Simulation summary

compound, space group, functional, result, experiment
FHKO3P, "P21, no. 4", r2SCAN, elastic constant (C46) 0.3 GPa, -
Br8MnNa3Rb3, "R-3m, no. 166", r2SCAN+U+rVV10, volume 33.0 Å³/atom, -
Au5InSc6, "Immm, no. 71", r2SCAN, colour CIELAB (L*) 67; colour CIELAB (a*) 7; colour CIELAB (b*) 0.00; colour CIELAB (C*) 7, -
AuRhTaZn, "P4mm, no. 99", r2SCAN, reflectance (450 nm) 48 %; reflectance (550 nm) 57 %; reflectance (633 nm) 61 %; reflectance (650 nm) 62 %, -
MoO8PaY2, "Cmmm, no. 65", r2SCAN, "electrons per atom (filled shells, Y 4d) 1.1; band centre from the valence band top (filled shells, Y 4d) -4.65 eV; electrons per atom (filled shells, Pa 6d) 1.5; band centre from the valence band top (filled shells, Pa 6d) -5.12 eV; electrons per atom (filled shells, Pa 5f) 1.5; band centre from the valence band top (filled shells, Pa 5f) -3.65 eV", -
SrPdAuGa2, I-4m2, r2SCAN, plasma frequency 5.42 eV; rms Fermi velocity 7.72 ×10⁵ m/s; resistivity times mean free path 13.5 ×10⁻¹⁶ Ω m²; lowest plasma frequency 5.11 eV; highest plasma frequency 5.57 eV; resistivity times mean free path along best axis 12.2 ×10⁻¹⁶ Ω m², -
Cu2NiY6, "Immm, no. 71", r2SCAN, magnetisation 0.023 T; spin polarisation at Fermi level -5 %, -
C6H5FN2O4, "Pc, no. 7", r2SCAN+rVV10, volume 10.7 Å³/atom, "volume 10.93 Å³/atom (298 K, diffraction)"